Simulation summary

## monoclinic CdHgCl2Br2 (space group P2_1/m), +1.6% uniaxial strain along [010]
vdW-DF2 results
m_h* (harmonic average over directions): 1.202 m0

## monoclinic magnesium cadmium zinc oxide MgCdZnO3 (space group Cm), at 4 GPa
DFT-PBEsol results
d_max from Mg to its first coordination shell: 1.953 Å
relative volume change: -3.010 %

## trigonal Zr2Sn2S7Se (space group P3m1)
DFT-PBE results
m_h* (harmonic average over directions): 0.276 m0

## SiO2 (space group C2/c)
DFT-PBE results
atomic volume: 14.4 A^3/atom
expt.: volume = 17.22 Å³/atom (diffraction)

## orthorhombic tantalum tungsten molybdenum selenide TaWMo2Se8 (space group Pmm2), +2.4% biaxial strain in the (010) plane, other dimensions held
PBE+D3(BJ) results
computed band-gap energy: 0.00 eV

## monoclinic titanium platinum palladium silicide Ti2PtPdSi4 (space group Pm), -1.2% biaxial strain in the (100) plane
revPBE results
density of states within about 0.2 eV of the Fermi energy: 0.411 states/eV per atom

## rhombohedral ordered AlAs0.5Sb0.5 (space group R3m)
PBE+D3(BJ) results
remark: without LO-TO splitting
ω_max(Γ): 362 cm⁻¹

## monoclinic MoPAs (space group Cm), +2.4% uniaxial strain along [100]
DFT-r2SCAN results
atomic volume: 16.0 A^3/atom

## monoclinic ordered Ta0.25Nb0.75C (space group C2/m)
PET-OMat-S (machine-learned potential) results
remark: without LO-TO splitting
ω_max(Γ): 642 cm⁻¹

## trigonal ordered Cd0.5Mg0.5Se (space group P3m1)
DFT-PBE results
m_h* (harmonic average over directions): 0.351 m0

## monoclinic Ag-Cu-Sn compound Ag3Cu3Sn2 (space group Pm)
DFT-r2SCAN results
density of states within about 0.2 eV of the Fermi energy: 0.221 states/eV per atom

## orthorhombic hafnium tantalum vanadium silicide HfTa2VSi4 (space group Pmm2)
rev-vdW-DF2 results
density of states within about 0.2 eV of the Fermi energy: 0.481 states/eV per atom

## rock-salt magnesium sulfide (space group Fm-3m), -1% biaxial strain in the (001) plane
DFT-PBE results
average electron effective mass: 0.34 m0

## Ba8Sb4OH2 (space group I4/mmm)
DFT-r2SCAN results
computed band-gap energy: 0.96 eV

## trigonal tungsten molybdenum vanadium sulfide WMo2VS8 (space group P3m1)
DFT-r2SCAN results
net magnetization: 0.08 μB/atom

## trigonal LaAgOSe (space group P3m1)
SevenNet-l3i5+D3(BJ) (machine-learned potential) results
remark: without LO-TO splitting
ω_max(Γ): 273 cm⁻¹

## ZrSnTe4, sheet, +0.8% biaxial strain in its plane
r²SCAN+D3(BJ) results
density of states within about 0.2 eV of the Fermi energy: 0.253 states/eV per atom
E_strain: 1.296 meV atom⁻¹
average in-plane stress (tensile positive): 0.475 N/m

## Ti4Co7Ge3Si3 (space group R3m), at 2 GPa
DFT-PBEsol results
atomic volume: 12.2 A^3/atom

## hexagonal W-Pb compound WPb2 (space group P6_222)
DFT (LDA) results
density of states within about 0.2 eV of the Fermi energy: 0.642 states/eV per atom

## WMoS2Se2 (space group P-6m2), +0.75% uniaxial strain along [1-100]
r²SCAN+D3(BJ)-ATM results
atomic volume: 19.5 A^3/atom

## BiGe2SbS5, isolated sheet, +0.75% biaxial strain in its plane
PW91 results
remark: doubtful
VBM depth below vacuum: 5.55 eV

## tetragonal ordered SnS0.2Te0.8 (space group I4/mmm), +0.75% uniaxial strain along [001]
DFT-PBE results
mean lateral strain ε_lat: -0.050 %

## lead(II) oxide, isolated sheet, on the lattice of SnO
DFT-r2SCAN results
electron affinity (EA): 1.54 eV

## orthorhombic potassium bismuth hafnium oxide KBiHf2O6 (space group Amm2), +1.5% biaxial strain in the (100) plane
DFT-PBEsol results
computed minimum direct band gap: 3.901 eV